DFT results

Ni₅S₈ (No. 216) was studied in PBEsol, where its volume per atom equals 15 Å3/atom.

Within r²SCAN, La₃LuSe₆ (No. 58) is found to have a magnetic moment of 0.0 μB/atom.

Within r²SCAN, Sc₄Rh₃Cu (No. 123) is found to have an E_form of -0.9 eV/atom.

the (100) Ag₁₆ScGa₇B₈S₃₂ surface (No. 82) was studied in r²SCAN (remark: perhaps lowered by a distortion), where its surface energy γ equals 0.8 J/m².

Zr5NbC6 (C2/m) was studied in LDA, where its volumetric mass density equals 7.05 g/cm3, its ΔE vs. competing phases equals -6 meV atom⁻¹ and its Fermi-level density of states equals 0.21 per eV per atom.

NaLa(CO₃)₂ (No. 26) was studied in PBEsol ΔSCF, scaled to measurement, where its predicted lowest Ce³⁺ 4f → 5d excitation energy equals 3.61 eV.

YBiTe₃ (No. 160) was studied in r²SCAN, where its clamped-ion permittivity ε∞ computed with the r2SCAN functional equals 13.21.

The (211) surface of Ba2AlGe2 (Immm) was studied in r²SCAN, where its surface energy γ equals 0.5 J/m².

Within r²SCAN+U, LiMgBO3 (P-6) is found to have a magnetic moment of 0.0 μB/atom.

Within r²SCAN, K2Sn2Se5 (C2/c) is found to have a clamped-ion permittivity ε∞ computed with the r2SCAN functional of 6.43.

Sc₁₆Ge₁₅O₅₀(CO₆) (No. 166) was studied in r²SCAN, where its volumetric mass density equals 5.15 g/cm3, its ΔE vs. competing phases equals 83 meV atom⁻¹ and its E_coh equals 5.96 eV/atom.

Within r²SCAN+rVV10, Hg₇Cd₂₄PdTe₃₂ (No. 35) (remark: the magnetic order is undecided) is found to have a magnetic moment of 0.0 μB/atom.

Sr₂NiGe₃ (No. 69) was studied in PBEsol, where its volumetric mass density equals 5.44 g/cm3 and its Fermi-level density of states equals 0.45 per eV per atom.

KIn5S8 (C2/m) was studied in HSE06, where its computed energy gap equals 2.3 eV.

the (202̄1) Zr₂GeN surface (No. 194) was studied in PBEsol, where its surface energy γ equals 1.7 J/m².

Within HSE06 with spin-orbit coupling where it matters, over all directions, orthorhombic CaTiO3 (Pnma) is found to have an electron effective mass m* of 0.91 mₑ.

The (001) surface of CsNaSe (P4/nmm) was studied in r²SCAN, where its VBM depth below vacuum equals 2.8 eV.

Within r²SCAN+rVV10, Ba4In2Te2S5 (P4/mbm) is found to have an E_form of -1.8 eV/atom.

Within RPA, on RPBE's structures, the (112) YRu₂Si₂ surface (No. 139) (sites: 2) is found to have an adsorption energy of CO in the random phase approximation of -2.39 eV.

Within r²SCAN, Pd6AgHg5 (P2/m) is found to have a volumetric mass density of 14.05 g/cm3, a ΔE vs. competing phases of -6 meV atom⁻¹, an E_coh of 2.71 eV/atom and a Fermi-level density of states of 0.23 per eV per atom.

the (100) CaSmAlO₄ surface (No. 107) was studied in r²SCAN, where its surface energy γ equals 1.5 J/m².

the (011̄8) Y₃Cu₂Al₇ surface (No. 166) was studied in r²SCAN, where its WF equals 3.9 eV.

AlTaO4 (Cmmm) was studied in r²SCAN, where its magnetic moment equals 0.0 μB/atom.

Within r²SCAN, Ti₆Tl₂O (No. 139) is found to have a magnetic moment of 0.0 μB/atom.